DFT results

At the GGA-PBEsol level, InS3SbSe (space group P1) (remark: doubtful: it relaxed to a cell whose proportions differ from the given one's by over 8%) shows a volume of 27.8 Å³ per atom.
According to PBEsol+DMFT, W2NbS5Te (space group P3m1) has a largest lasting moment of a d shell in the paramagnet of 0.225 μB, a largest instantaneous moment of a d shell of 1.691 μB and a mass enhancement of the quasiparticles of 1.129.
At the DFT-LDA level, YPtSn (space group F-43m) shows a volume of 23.0 Å³ per atom.
According to rev-vdW-DF2, titanium(IV) selenide (TiSe2) (space group R-3m) has a volume of 22.4 Å³ per atom. As measured, TiSe2 (P-3m1) has a volume of 21.60 Å³/atom (diffraction).
According to rigid-ion Morse (force field), Sr2Zr3O8 (space group C2/m) (at 4 GPa) has a volume of 15.3 Å³ per atom.
At the GGA-PBEsol level, As2PdSc (space group P4/nmm) shows a density of 7.314 g/cm³, a mean distance to the nearest neighbour of 2.686 Å, a lattice constant a of 3.898 Å, a lattice constant c of 9.004 Å and a mean distance from the Sc site to its 12 nearest neighbours of 2.934 Å.
According to GGA-PBEsol, C4Cr2TaW (space group C2/m) (fixed TaWV2C4 cell) has a density of states within about 0.2 eV of the Fermi level of 0.521 states/eV per atom, a spin polarisation near the Fermi level of 19.53 % and a largest spin moment on one atom of 1.435 μB.
At the r2SCAN+rVV10 level, CuRu5W2 (space group Amm2) shows a density of states within about 0.2 eV of the Fermi level of 0.745 states/eV per atom.
At the PBEsol+DMFT level, PdSnBiSb (space group Pm) (on the lattice of NiSnBiSb) shows a largest lasting moment of a d shell in the paramagnet of 0.006 μB, a largest instantaneous moment of a d shell of 0.742 μB and a mass enhancement of the quasiparticles of 1.005.
At the r²SCAN level, Cu3Ti2 (space group I4/mmm) shows a net moment of 0.28 μB per atom.
According to HSE, Be3Cd3Se2Te4 (space group Cm) has a density of 5.427 g/cm³, a mean distance to the nearest neighbour of 2.430 Å, a lattice constant a of 15.69 Å, a lattice constant b of 4.162 Å, a lattice constant c of 10.03 Å and a β of the conventional cell of 105.3 °.
According to GGA-PBEsol, GeNiRhSi3 (space group P2/m) has an energy of formation of -0.42 eV per atom.
According to SCAN+rVV10, Si3TeO8 (space group C2) (on the lattice of TeSe3O8) has a theoretical smallest direct gap of 3.397 eV.
At the r²SCAN level, PbPt6Ta (space group Amm2) shows a density of 19.61 g/cm³, a mean distance to the nearest neighbour of 2.748 Å, a lattice constant a of 8.000 Å, a lattice constant b of 5.703 Å and a lattice constant c of 17.35 Å.
At the r²SCAN level, RbNaCdTe2 (space group P2/m) (remark: doubtful: it includes the strain energy of another functional's geometry) shows an energy relative to the I-4m2 order of -14.25 meV/atom.
According to r²SCAN, Ni3Al (space group I4/mmm) has a density of 7.666 g/cm³, a mean distance to the nearest neighbour of 2.466 Å, a lattice constant a of 3.630 Å, a lattice constant c of 6.675 Å and a mean distance from the Al site to its 12 nearest neighbours of 2.499 Å. In experiments on Ni3Al (Pm-3m), the density is 7.5 g/cm³.
At the MN12-SX level, K2Li4O6U (space group P-3m1) shows a theoretical smallest direct gap of 4.442 eV.
According to PET-OMat-S (machine-learned potential), Co2CrCuO4 (space group C2/m) (+2.4% equibiaxial strain in (001), other strain components zero) has an energy relative to the unstrained cell of 15.61 meV/atom and a mean in-plane stress, positive in tension of 9.523 GPa.
At the SevenNet-l3i5 (machine-learned potential) level, GaMg2O6Pd (space group R3) shows a bulk modulus of 161 GPa.
At the GGA-PBEsol level, Co3CuMo3 (space group R3m) (at 8 GPa) shows a lattice constant a of 2.611 Å, a lattice constant c of 44.03 Å, a density of 10.12 g/cm³ and a mean distance to the nearest neighbour of 2.517 Å.
According to MACE-MPA-0 (machine-learned potential), Ba2PtPdPb4 (space group Amm2) has an energy of formation of -0.52 eV per atom.
According to DFT-LDA, Sc2Fe3Ir (space group R-3m) (spins 120° order) has a density of states within about 0.2 eV of the Fermi level of 0.971 states/eV per atom, a largest spin moment on one atom of 1.435 μB and an energy relative to the parallel start of 68.72 meV per Fe atom.
According to r2SCAN+rVV10, Ta5W3 (space group R32) (uniaxially strained by +1% along [0001]) has a density of states within about 0.2 eV of the Fermi level of 1.012 states/eV per atom.
According to LAK, Cu5Rh (space group P4/mmm) (remark: doubtful: it includes the strain energy of another functional's geometry) has an energy of formation of 0.05 eV per atom.